Calculated properties

vdW-DF gives Ag5In3Sb4 (No. 25) a density of states within about 0.4 eV of the Fermi energy of 0.370 states/eV per atom.

DFT-LDA predicts that HfZr2SnO8 (Amm2) has an electron effective mass of 0.54 m_e.

GW (G₀W₀@PBEsol) predicts that BaAg2S2 (No. 164) has a calculated minimum direct band gap of 1.588 eV.

HSE06@PBE gives chalcopyrite magnesium silicon nitride (uniaxial ε_[110] = +3%, ε⊥ = 0) a calculated minimum direct band gap of 4.947 eV. Measurements on MgSiN2 (Pna21) find a smallest direct gap of 6.35 eV (film, optical transmittance).

GGA-PBE predicts that GaNbCGe (R3m) has a cell volume per atom of 17.4 Å³/atom.

HSE03 gives wurtzite aluminium nitride (uniaxial ε_[0001] = +2%, ε⊥ = 0) a calculated minimum direct band gap of 5.194 eV. In experiments on unstrained AlN (hexagonal, P63mc), the band gap is 6.28 eV (0 K).

DFT-LDA predicts that GeSi2 (No. 164) (biaxially strained by -1% in the (0001) plane) has an electron effective mass of 0.26 m_e.

r²SCAN gives Sr3HfTi2O9 (P4/mmm) (-1% biaxial strain in the (100) plane) a length of lattice vector c of 11.77 Å, a density of 6.049 g/cm3, an average distance from each atom to its closest neighbor of 2.114 Å, a d_min(Hf–first shell) of 1.977 Å, a longest Hf bond length in the first coordination shell of 2.060 Å and a strain along the (100) plane normal of 0.548 %.

GGA-PBEsol gives Ti4CN3 (No. 12) (+0.8% uniaxial deformation along [100]) a density of states within about 0.2 eV of the Fermi energy of 0.356 states/eV per atom, an E_strained − E_unstrained of 0.851 meV per atom and a uniaxial stress (tension positive) of 3.714 GPa.

GGA-PBEsol gives a 2D form of NbReS4 (biaxial strain ε∥ = +2.4%) a calculated minimum direct band gap of 1.351 eV.

rev-vdW-DF2 predicts that B2NP (No. 187) has a cell volume per atom of 12.4 Å³/atom.

PET-OMat-S (machine-learned potential) predicts that VTaO4 (No. 109) (+2% biaxial strain in (001), no Poisson relaxation) has an E_strained − E_unstrained of 12.78 meV per atom and a mean in-plane stress (negative in compression) of 8.439 GPa.

DFT-LDA gives SbTaBi2I2 (No. 187) (remark: doubtful: it includes the strain energy of another functional's geometry) an E_form of 0.09 eV per atom.

GGA-PBEsol predicts that ordered Ta0.5Nb0.5C (No. 44) has a compression modulus of 299 GPa.

r²SCAN gives PtInSn (No. 216) an E_form of -0.57 eV per atom.

RPBE gives Co2RuNi (No. 187) (remark: not the ground state) a density of states within about 0.2 eV of the Fermi energy of 1.389 states/eV per atom, an average Fermi velocity of 2.500 10⁵ m/s, a spin polarisation of the electronic states near the Fermi level of -45.06 % and a maximum local spin moment of 1.587 Bohr magnetons.

PET-OMAD-S (machine-learned potential) gives Na2Pd3Se4 (No. 70) (remark: without LO-TO splitting) a highest phonon wavenumber at q = 0 (without LO–TO splitting) of 267 cm-1.

GGA-PBEsol gives CsLaTe2 (No. 166) a compression modulus of 27 GPa.

LDA (VWN) gives PdPbBi (No. 107) (biaxially strained by +0.5% in the (001) plane) a density of states at the Fermi energy of 0.427 states/eV per atom and an average Fermi velocity of 8.573 10⁵ m/s.

MACE-MPA-0 (machine-learned potential) gives Fe2PtPd (No. 123) a cell volume per atom of 14.1 Å³/atom.

GGA-PBEsol gives ordered Sc0.5Al0.5N (No. 156) (in the unit cell of GaAlN2) (remark: without LO-TO splitting) a highest phonon wavenumber at q = 0 (without LO–TO splitting) of 777 cm-1.

GGA-PBEsol gives CdHgZnTe3 (No. 156) an a of 4.499 Å, a length of lattice vector c of 11.03 Å, a density of 6.541 g/cm3 and an average distance from each atom to its closest neighbor of 2.721 Å.

r²SCAN predicts that LaBiRu2O6 (No. 123) has a density of states within about 0.2 eV of the Fermi energy of 0.548 states/eV per atom, a spin polarisation of the electronic states near the Fermi level of -79.29 % and a maximum local spin moment of 0.868 Bohr magnetons.

GGA-PBE predicts that Cs2ScTlCl6 (No. 225) (biaxially strained by +1.6% in the (001) plane) has a reciprocal of the direction-averaged inverse hole effective mass of 0.688 m_e.

GGA-PBEsol gives ordered Ba0.5Sr0.5TiO3 (No. 225) (biaxially strained by +0.75% in the (111) plane) a cell volume per atom of 12.4 Å³/atom.

PET-MAD-S 1.6 (machine-learned potential) gives ordered In0.5Ga0.25Al0.25N (No. 156) a cell volume per atom of 13.2 Å³/atom.

HSE06@PBE predicts that cubic yttrium sesquioxide (No. 206) has a calculated bandgap of 5.79 eV. In experiments on it, the band gap is 5.6 eV (cubic).

r²SCAN predicts that Li2FeTe2 (No. 115) (AFM stacking of FM (100) layers) has a maximum local spin moment of 3.389 Bohr magnetons.

GGA-PBEsol gives Mg3Zr2O7 (No. 36) a calculated minimum direct band gap of 4.448 eV.

GGA-PBEsol predicts that ordered ZnS0.5Se0.5 (No. 156) (biaxially strained by -4.5% in the (0001) plane) has an a of 3.710 Å, a length of lattice vector c of 26.23 Å, a density of 5.137 g/cm3, an average distance from each atom to its closest neighbor of 2.319 Å, a d_min(S–first shell) of 2.292 Å and a longest S bond length in the first coordination shell of 2.311 Å.

PBE+U predicts that Gd2RhAs3 (No. 62) has a net spin moment of 0.00 Bohr magnetons per atom.

MACE-MPA-0 (machine-learned potential) predicts that strontium chromate(VI) (No. 141) has a lowest zone-center optical phonon frequency (negative if imaginary) of 89.11 cm-1.